First-principles data

BrCs₃O₃Sn₂ [P3̄m1] | r²SCAN+rVV10 | ρ 4.94 g cm⁻³ | E_compound − E_competing phases 14 meV per atom | cohesive energy Ec 3.86 eV/atom
AlBaH₂P [Pnma] | diffusion Monte Carlo on cohesion (with LDA's fixed nodes) | DMC cohesive energy 3.41 eV/atom
Ca₂Fe₂O₈Sb [C2] | DFT-r2SCAN | atomic volume 13 Å³/atom
Ag₂BaSiTe₄ [I222] | DFT-r2SCAN | net spin moment 0.0 μB/atom
Pb₂SiO₄ (lead orthosilicate) [C2] | r²SCAN+rVV10 | E_form -2.0 eV/atom; vs measured: Pb2SiO4 (phase not stated): formation enthalpy = -1309 kJ/mol (298.16 K, crystalline)
cubic calcium titanate [Pm3̄m] | r²SCANh | atomic volume 11 Å³/atom; vs measured: CaTiO3 (Pnma): volume = 11.18 Å³/atom (diffraction)
VReO4 [C2/m] | DFT-r2SCAN | ρ 8.09 g cm⁻³ | density of states at the Fermi level 0.19 per eV per atom
AlN₆W₃ [C2/m] | DFT-r2SCAN | net spin moment 0.0 μB/atom
Rb3Mn2Br7 [I4/mmm] | r²SCAN+U | E_form -1.6 eV/atom
CuGdSb₂ [P4/nmm] | DFT-r2SCAN | calculated energy band gap 0.0 eV
FeH₇KMg [R3] | DFT-PBE | ρ 2.13 g cm⁻³ | E_compound − E_competing phases 110 meV per atom | cohesive energy Ec 2.38 eV/atom
Ba₂Co₂O₅ [P2₁/c] | r²SCAN+U | site magnetic moment (max.) 2.64 Bohr magnetons | saturation magnetization 0.00 T | magnetic energy difference ΔE = E_other − EFM (lowest-energy other order) -201.8 meV per magnetic atom